First-principles data

GGA-PBE run on GaScN2 in R-3m, No. 166, (11-20) facet, 6.2 Å film finished: ionization potential (IP) = 4.01 eV
AM05 run on W2Ta2Ge3Si5 in Pm, No. 6, neutral Ta monovacancy (V_Ta) (next to 3 Ge and 7 Si), 24-atom cell finished: density of states N(E) averaged over approximately EF ± 0.4 eV = 0.319 states/eV per atom
GGA-PBE run on hexagonal La2O3 in P-3m1, neutral Cu interstitial, under +2% of biaxial strain in the (0001) plane, 30-atom cell, O-rich finished: formation energy E_f = 3.93 eV
LDA run on SnGe10Si in Pm, neutral Ge vacancy (site 10 of 10), 24-atom cell finished: density of states N(E) averaged over approximately EF ± 0.4 eV = 0.225 states/eV per atom
LDA run on monoclinic HfO2 in P21/c finished: a-axis length = 5.052 Å, b lattice parameter = 5.141 Å, lattice parameter c = 5.209 Å, calculated density = 10.48 g/cc, mean NN distance = 2.059 Å, conventional unit-cell parameter β = 99.53 °; vs experimental value: a = 5.116, b = 5.172, c = 5.295 Å (on the paper's own axes), density 10.3 g/cm³ (monoclinic, powder)
GGA-PBEsol run on rutile WO2 in P42/mnm, (001) surface, 6.8 Å film (remark: doubtful) finished: density of states N(E) averaged over approximately EF ± 0.2 eV = 0.154 states/eV per atom
HSE run on beta-ZrNCl, 2D slab, 1 layer finished: EA = 4.47 eV
GGA-PBE run on HfNbW2C3 in R3m, (11-20) surface, 7.9 Å film finished: WF = 3.70 eV
GGA-PBEsol run on OsSbS in P21/c, No. 14, (001) facet, 5.8 Å film finished: mean NN distance = 2.360 Å, vertical distance between the film's topmost and bottommost nuclei = 3.952 Å, minimum nearest-neighbour distance = 2.249 Å
GGA-PBEsol run on Ti4Ge3Si5 in C2, No. 5, neutral Ti on the Ge site (Ti_Ge) (site 3 of 3), 36-atom cell, from the pure elements finished: formation energy E_f = 0.59 eV
revPBE run on CdIn in Cmmm, (010) surface, 18.9 Å film finished: WF = 3.87 eV
r²SCAN run on TaTiSi4 in F222, No. 22 finished: E_form = -0.49 eV/atom
PBE+D3(BJ) run on Mo4S3Se2Te3 in P3m1, No. 156, I incorporated on the Te sublattice (I_Te) (site 2 of 3), 1 in 9 (remark: doubtful) finished: mean dopant–neighbour distance over the 3 closest atoms = 2.743 Å
GGA-PBE run on GeSnO4 in P21/c, No. 14, (001) facet, 10.3 Å film finished: ionization potential (IP) = 7.20 eV
GGA-PBE run on PtMg2Li in R-3m, No. 166, Pd incorporated on the Pt sublattice (Pd_Pt), under +2% of biaxial strain in the (111) plane, 25% Pd finished: density of states N(E) averaged over approximately EF ± 0.4 eV = 0.369 states/eV per atom
PBEsol+D3(BJ) run on Al2BN3 in Cmc21, No. 36, (100) facet, 13.4 Å film finished: EA = 2.00 eV